First-principles data

## wurtsalt ZnZrN2
GGA-PBEsol results
theoretical band gap: 2.1 eV

## Li2PtS2 (space group Cmc21, #36)
SCAN0 results
theoretical smallest direct gap: 3.666 eV

## CdTe
GGA-PBEsol results
mean lattice thermal conductivity at 300 K: 6.638 W/(m K)
mean lattice thermal conductivity at 300 K with a single isotope of each element: 6.800 W/(m K)
observed: thermal conductivity 5.28 W/(m K) (295 K, photopyroelectric diffusivity and effusivity)

## BiNbO4 (space group I41/a, #88)
r²SCAN+rVV10 results
electron effective mass: 1.00 electron masses